Computed values

GGA-PBE gives a tin-for-antimony substitution (Sn_Sb) in SrHfSb2Te2 (P4mm) (sublattice concentration 1/8) a substitutional energy of 0.3 eV.
GGA-PBE gives Mn3Ir (P6_3/mmc) a DOS within ~0.2 eV of E_F of 1.080 states/eV per atom.
PET-MAD-S 1.6 (machine-learned potential) predicts that neutral interstitial lithium (Li_i) in ordered PbS0.5Te0.5 (R-3m) (28-atom supercell, referenced to the pure elements) has a formation enthalpy of -0.7 eV.
PW91 gives In3Al5GaN9 (Cm) (close pair) (remark: doubtful: it includes the strain energy of another functional's geometry) an E_int of the pair (< 0 for attraction) of 0.006 eV.
GGA-PBE gives Al substituting for Pb (site 2 of 2) in Pb2SnS3 (P21/m) (1 in 8) a substitutional energy of -0.1 eV.
GGA-PBE predicts that LiSbTe2 (P-3m1) has a calculated E_g (direct) of 0.797 eV.
WC predicts that a thin film exposing the (001) face of indium metal (thickness ≈ 12 Å) has a calculated energy band gap of 0.0 eV.
GGA-PBE gives a (010)-oriented dilithium cuprate surface (Immm) (5.5-Å-thick slab) an E_vac − E_F of 3.4 eV.
LDA predicts that an antimony-for-sulfur substitution (Sb_S) in vanadium(IV) sulfide (P-3m1) (5.56% Sb substitution) has a DOS within ~0.4 eV of E_F of 0.588 states/eV per atom.
GGA-PBEsol predicts that ordered Hf0.25Zr0.75O2 (P1) has a reciprocal of the direction-averaged inverse hole effective mass of 1.892 mₑ and an energy of mixing ΔE_mix (reference states: HfO2 and ZrO2, both in space group Pca21) of 0.351 meV per atom.
rSCAN predicts that a 2D sheet of ordered InSe0.5S0.5 (P-3m1) (2-layer) has an E_vac − E_VBM of 6.3 eV.
GGA-PBE predicts that ScZnSi (P-6m2) has a DOS within ~0.4 eV of E_F of 0.419 states/eV per atom.
GGA-PBEsol gives a thin film exposing the (001) face of Mn2Fe3 (thickness ≈ 13 Å, indexed as {310} in the underlying cubic cell, Pd substituted for the outermost Mn) a DOS within ~0.2 eV of E_F of 1.164 states/eV per atom, a spin polarisation in the vicinity of the Fermi level of 26.05 % and a maximum site-projected spin moment of 2.776 μ_B.
non-SCC DFTB (tight binding) gives moganite (silicon(IV) oxide) an atomic volume of 13 Å3/atom. When it is measured, the volume is 12.67 Å³/atom (298 K, diffraction).
LDA predicts that InGa2Al3N6 (P31m) has an atomic volume of 11 Å3/atom.
bond-order (force field) gives sphalerite-type cadmium(II) selenide an atomic volume of 28 Å3/atom. In experiments on CdSe (P63mc), the volume is 28.05 Å³/atom (diffraction).
SevenNet-l3i5 (machine-learned potential) gives the (110) surface of periclase (magnesium monoxide) (10.4-Å-thick slab) a surface energy γ of 2.1 J m⁻². Experiment gives MgO (Fm-3m) a mean surface energy of 1 J/m² (298 K).
LDA predicts that Rb substituting for Ba in double perovskite Ba2MnMoO6 (Fm-3m) (25% Rb) has a DOS within ~0.4 eV of E_F of 0.209 states/eV per atom, a spin polarisation in the vicinity of the Fermi level of 16.93 %, a net spin magnetic moment per cell of 8.271 μ_B and a maximum site-projected spin moment of 3.645 μ_B.
GGA-PBE predicts that a (110)-oriented TaTiAl8 surface (P2/m) (5.1-Å-thick slab) has a calculated energy band gap of 0.0 eV.
GGA-PBEsol gives Rb4PCl (Pmn21) (remark: without LO-TO splitting) a maximum zone-center phonon frequency (no LO-TO splitting) of 170 cm⁻¹.
MACE-MPA-0 (machine-learned potential) predicts that PdPt5Ge3 (Amm2) has an atomic volume of 16 Å3/atom.
GGA-PBEsol gives a neutral arsenic self-interstitial (As_i) in In2GaSbAs2 (P3m1) (supercell of 36 atoms) a calculated E_LUMO − E_HOMO of 0.000 eV.
GGA-PBE predicts that the (11-20) surface of WC-type NbN (P-6m2) (8.9 Å film) has an average nearest-neighbour interatomic distance of 2.159 Å, a slab thickness between the outermost nuclei of 7.211 Å and a minimum nearest-neighbour distance of 2.056 Å.
GGA-PBEsol gives a neutral zinc vacancy (V_Zn) (site 3 of 4) in MgCdZn4O6 (P3m1) (supercell of 36 atoms) an average outward displacement of the defect's nearest neighbors of 0.234 Å and a largest host-atom relaxation distance of 0.259 Å.